Calculated properties

Compound	Space group	Case	experiment	Method	Remark	Result
NiW3	#223	-	-	PET-OMat-S (machine-learned potential)	-	polycrystalline longitudinal sound velocity 5.026 km s⁻¹; aggregate shear-wave velocity VS 2.591 km s⁻¹; Debye temperature derived from elastic moduli 350.8 K
Al2K2S3Te	#5	-	-	r²SCAN	-	volume 28.0 Å3/atom
Co6Nb4Ta3	#166	(0001) biaxial strain, ε = -1.5%	-	r²SCAN	-	strain component in the direction normal to (0001) 1.244 %
kyanite (Al2SiO5)	P-1	-3.6% biaxial strain in the (100) plane	-	PET-OMat-S+D3(BJ) (machine-learned potential)	-	strain-induced change in total energy 32.49 meV/atom; ⟨σ∥⟩ (tension positive) -16.33 GPa
Eu2ZnH6	P-3m1	-	-	MACE-MPA-0 (machine-learned potential)	without LO-TO splitting	highest-frequency Γ mode without LO–TO splitting 1229 cm⁻¹
CaIrO3-type Al2O3	Cmcm	-	Al2O3 (rhombohedral, R-3c): formation enthalpy = -1675.7 kJ/mol (298 K)	PBEsol	-	ΔEf -2.88 eV atom⁻¹
C40H60N2O6	#2	-	C40H60N2O6 (P-1): optical gap = 1.91 eV (film, optical absorption)	non-SCC DFTB+LJ (tight binding)	-	computed Eg 1.42 eV
ScTi2B6	P6/mmm	on the lattice of ScV2B6	-	r²SCAN	-	electronic density of states near the Fermi level (within about 0.4 eV) 0.177 states/eV per atom; polycrystalline shear modulus in the Voigt-Reuss-Hill approximation 294.5 GPa; modulus of elasticity (Hill average) 666.7 GPa; C11 739.8 GPa; C12 76.54 GPa; C13 138.7 GPa